Calculated properties

formula	space group	case	method	remark	result	lab value
Zn8IrCu3	Pm-3m	-	PET-OMat-S (machine-learned potential)	-	lowest zone-centre optic mode frequency (negative when imaginary) 49.55 cm⁻¹	-
AlCr3N2	P63/mmc	-	DFT-PBEsol	-	V/N 10 Å³ per atom	-
Cd3SSe2	P3m1	+1.2% uniaxial deformation along [0001]	SevenNet-l3i5+D3(BJ) (machine-learned potential)	-	strain energy per atom 0.677 meV/atom; uniaxial stress σ (positive in tension) 0.661 GPa	-
AgMn2Sc3	P4/mmm	-	DFT-r2SCAN	doubtful: it relaxed to a cell whose proportions differ from the given one's by over 8%	V/N 20 Å³ per atom	-
PtCeSi	P63/mmc	-	SevenNet-0 (machine-learned potential)	without LO-TO splitting	top zone-centre optical mode 312 cm⁻¹	-
PN2F5	P1	-	HSE06+D3	doubtful	electron effective mass 2.74 m0	-
Co2Cu	P2/m	-	EAM (force field)	without LO-TO splitting	top zone-centre optical mode 307 cm⁻¹	-
InPd6Mn	Cmcm	-	MACE-MPA-0 (machine-learned potential)	-	V/N 16 Å³ per atom	-
YNa2AsO4	P2/m	-	MACE-MPA-0 (machine-learned potential)	-	lowest zone-centre optic mode frequency (negative when imaginary) -240.9 cm⁻¹	-
MoCu3	P63/mmc	-	optB88-vdW	doubtful: it includes the strain energy of another functional's geometry	energy difference ΔE with respect to the Pmmn phase 1.02 meV/atom	-
MoAg2MgSe4	I-4	-	r2SCAN+D3(BJ)	not the ground state	net spin moment 0.2 μB per atom	-
lithium metaarsenite (LiAsO2)	P4/nmm	-	DFT-r2SCAN	-	V/N 11 Å³ per atom	-
mercuric selenide (HgSe)	P3221	+2.4% uniaxial deformation along [1-100]	PET-MAD-S 1.6 (machine-learned potential)	-	V/N 28 Å³ per atom	unstrained HgSe (F-43m): volume = 27.98 Å³/atom (diffraction)
Zn2HgCdS4	I-42m	-2% uniaxial deformation along [001]	DFT-HSE06	-	calculated minimum direct band gap 2.078 eV; strain energy per atom 1.311 meV/atom; uniaxial stress σ (positive in tension) -0.818 GPa	-
Sn4PbTe5	I4/m	-	PET-OMat-S (machine-learned potential)	-	V/N 33 Å³ per atom	-
BiIn3Cu2	Fmm2	-	DFT-PBEsol	-	mass per unit volume 9.280 g cm⁻³; mean nearest-neighbour (NN) spacing 2.791 Å; a-axis length 5.405 Å; b 9.514 Å; cell length c 9.471 Å; average nearest-neighbor distance at the 10-coordinate Cu site 2.821 Å	-
NbCo8	I4/mmm	on the lattice of MnCo8	PBEsol+DMFT	-	largest persistent d-electron local moment in the paramagnet 0.560 μ_B; max. instantaneous d moment 1.734 μ_B; quasiparticle mass renormalisation 1.905	-
RhIr3Nb4	Pmmm	-	DFT-HSE06	-	calculated E_gap 0.0 eV	-
PbSnO3	I4/mcm	-	DFT-HSE06	-	calculated minimum direct band gap 3.672 eV	PbSnO3 (Fd-3m): band gap = 2.8 eV (powder, UV-vis diffuse reflectance)
Nb2P	Pnma	-	PET-OMat-S (machine-learned potential)	-	ΔH_f -0.8 eV/atom	-
Bi2Zn2KCs	P-3m1	-	PET-OMat-S (machine-learned potential)	-	ΔH_f -0.3 eV/atom	-
Pd2Ni7	P-62m	-	DFT-r2SCAN	-	ΔH_f 0.1 eV/atom	-
ordered W0.25Mo0.75N	C2/m	-1% uniaxial deformation along [001]	DFT-PBEsol	-	V/N 10 Å³ per atom	-
In4Ti7	R-3m	+1% uniaxial deformation along [0001]	DFT-r2SCAN	doubtful	largest local spin magnetic moment μ_spin 0.666 μ_B	-
double perovskite Cs2NaScCl6	Fm-3m	-	PBEsol+U+D3(BJ)	-	B_0 27 GPa	-
Li2Se2BiPS2	Pm	-	DFT-PBEsol	-	mass per unit volume 4.579 g cm⁻³; mean nearest-neighbour (NN) spacing 2.438 Å; a-axis length 3.986 Å; b 3.812 Å; cell length c 34.11 Å; conventional unit-cell parameter β 92.69 degrees	-
tetragonal lanthanum vanadate	I41/amd	(001) biaxial strain, ε = +0.75%	DFT-HSE06	-	V/N 15 Å³ per atom	unstrained LaVO4 (P21/c): volume = 13.90 Å³/atom (293 K, diffraction)
ZnGeSe	P3m1	on the lattice of HgGeSe	r2SCAN+rVV10	-	calculated E_gap 0.0 eV	-
C4H3N3	Pc	-	PET-OMat-S+D3(BJ) (machine-learned potential)	-	V/N 11 Å³ per atom	volume = 10.74 Å³/atom (158 K, diffraction)
moissanite-6H (silicon carbide)	-	sheared by +5.4% between the [11-20] and [1-100] axes	GLLB-SC	-	reciprocal of the direction-averaged inverse hole effective mass 0.678 m0	unstrained SiC (6H, P63mc): hole mass = 1 m_e
PtCoRhTa	Pmmm	+1% uniaxial deformation along [001]	PBEsol+SOC	-	density of electronic states g(E) within roughly 0.2 eV on either side of the Fermi level 0.542 states/eV per atom; largest local spin magnetic moment μ_spin 0.678 μ_B; magnitude of the largest atomic orbital magnetic moment 0.018 μ_B	-
Bi2TiSb	Cmc21	-	DFT-r2SCAN	-	density of electronic states g(E) within roughly 0.2 eV on either side of the Fermi level 0.496 states/eV per atom; Voigt–Reuss–Hill shear modulus 35.26 GPa; aggregate Young's modulus Y (VRH) 89.81 GPa; VRH Poisson's ratio 0.273; v_L (polycrystal) 3.432 km/s; S-wave velocity of the polycrystalline material 1.917 km/s	-